ZnMn3N antiperovskite / r2SCAN / mean atomic volume 12.3 Å³/atom [measured: volume = 11.88 Å³/atom (diffraction)]
Th3BaP4 (Pm-3m) / PBEsol / mean atomic volume 26.0 Å³/atom
CaRuN (P42/mmc) / r2SCAN / mean atomic volume 15.7 Å³/atom
Ag2CdGeS4 (Pna21) / r2SCAN+rVV10 / mean atomic volume 22.7 Å³/atom
SnNaAs (P63mc) / r2SCAN+rVV10 / mean atomic volume 27.2 Å³/atom
verneite (Al2Ca3Na2F14) / r2SCAN+rVV10 / mean atomic volume 12.4 Å³/atom [measured: volume = 12.85 Å³/atom (diffraction)]
PbSrS2 (I41/amd) / r2SCAN / mean atomic volume 27.1 Å³/atom
Cr2AgLi3O8 (P-4), treated as non-magnetic / r2SCAN / mean atomic volume 13.3 Å³/atom
Au5Ag6Pd4K3 (P6/mmm) / r2SCAN / mean atomic volume 20.8 Å³/atom
Ag2Mo3O12Se (P21/c) / r2SCAN / mean atomic volume 14.0 Å³/atom
AuMgAc2O6 (C2/m) / r2SCAN / mean atomic volume 13.6 Å³/atom
ZnLiGe (P-6m2) / r2SCAN / mean atomic volume 16.1 Å³/atom [measured: volume = 16.49 Å³/atom (diffraction)]
Th2N2Te (P-3m1) / r2SCAN / mean atomic volume 22.0 Å³/atom [measured: Th2N2Te (I4/mmm): volume = 21.81 Å³/atom (diffraction)]
PdCaSr3 (Pm-3m) / r2SCAN / mean atomic volume 44.0 Å³/atom
Zn3Li (P63/mmc) / r2SCAN / mean atomic volume 13.8 Å³/atom
W2LuTlO8 (P-3m1) / r2SCAN+rVV10 / mean atomic volume 18.6 Å³/atom
vacancy-ordered double perovskite PtCs2I6 / r2SCAN / mean atomic volume 43.0 Å³/atom [measured: volume = 40.73 Å³/atom (diffraction)]
HgAu2K3 (Cmcm) / r2SCAN+rVV10 / mean atomic volume 32.8 Å³/atom
ZnCsSb (P21/c) / r2SCAN / mean atomic volume 37.9 Å³/atom
MoSb2O6 (Fmm2) / r2SCAN+rVV10 / mean atomic volume 14.0 Å³/atom [measured: MoSb2O6 (P-1): volume = 14.04 Å³/atom (diffraction)]
MoZnSr2N4 (P21/m) / BEEF-vdW / mean atomic volume 15.3 Å³/atom
LuTeI (Pmmn) / r2SCAN+rVV10 / mean atomic volume 36.2 Å³/atom
SrGeSe2 (P21/c) / r2SCAN+rVV10 / mean atomic volume 27.4 Å³/atom
NbK3S4 (R3m) / r2SCAN / mean atomic volume 29.3 Å³/atom